DFT results

crystal; symmetry; system; expt.; theory; remark; result
BaLa2HfO6; P4/mmm; -; -; PBEsol; -; calculated VBM–CBM gap 0.00 eV
PdNi; No. 187; -; -; PBE; -; mean atomic volume 13.4 Å3/atom
Al2B2N3P; No. 25; -; -; PBE; -; calculated VBM–CBM gap 0.00 eV
ZrTi5N4O6; No. 8; (001) in-plane biaxial strain of -0.5%; -; PBE; -; "a-axis lattice constant 9.973 Å; lattice constant b 3.867 Å; c 10.02 Å; volumetric mass density 4.150 g/cm³; ⟨dNN⟩ 1.974 Å; minimum distance from Zr to its nearest neighbors 2.002 Å"
LaAlO3 (lanthanum aluminate); No. 156; -; La2Al2O6 (R-3c): formation enthalpy -3588 kJ/mol (298 K); SevenNet-0 (machine-learned potential); doubtful: it relaxed to a cell whose proportions differ from the given one's by over 8%; enthalpy of formation -2.81 eV atom⁻¹
CoFe; No. 15; -; CoFe (wairauite, Pm-3m): density 8.2 g/cm³; PBE; -; "volumetric mass density 8.352 g/cm³; ⟨dNN⟩ 2.448 Å"
BaCaTi2O6; No. 123; -; -; PBEsol; -; frequency of the lowest Γ-point optical mode (negative values denote imaginary frequencies) -143.6 cm-1
Ga2PAs; No. 31; (001) in-plane biaxial strain of -2%; unstrained Ga2PAs (alloy, F-43m): band gap 2.0 eV (300 K); r2SCAN; doubtful: the k-points may have missed a band edge, or a crossing of bands; calculated VBM–CBM gap 1.54 eV
WMo3Se3S3Te2; No. 6; (001) in-plane biaxial strain of +4.5%; -; PBE+D3(BJ); -; "energy relative to the unstrained structure 50.27 meV atom⁻¹; average of the two in-plane principal stresses (tension taken as positive) 8.451 GPa"
MgZn2S3; No. 156; -; -; r2SCAN0; -; calculated direct band gap 4.463 eV
NaNbS2; No. 194; (10-10) in-plane biaxial strain of +3%; -; r2SCAN; without LO-TO splitting; highest Γ-point phonon frequency 398 cm-1
Mo2Se3Te; No. 25; -; -; LDA; -; hole effective mass mh* harmonically averaged over directions 1.134 m_e
Li2CdSiTe4; No. 82; +2.25% shear, axes [100] and [001]; -; HSE06; -; calculated VBM–CBM gap 2.37 eV
AlBN2; P3m1; -3.6% biaxial strain in the (0001) plane; -; HSE06; -; calculated VBM–CBM gap 4.95 eV
LuInGa2O6; P-3m1; -; -; PBEsol; -; "volumetric mass density 7.422 g/cm³; ⟨dNN⟩ 1.992 Å; a-axis lattice constant 3.379 Å; c 11.88 Å; avg. NN distance at the Lu site (6 neighbors) 2.212 Å"
Pb2HfTiO6; No. 160; -; -; GLLB-SC; -; CBM effective mass 1.45 m_e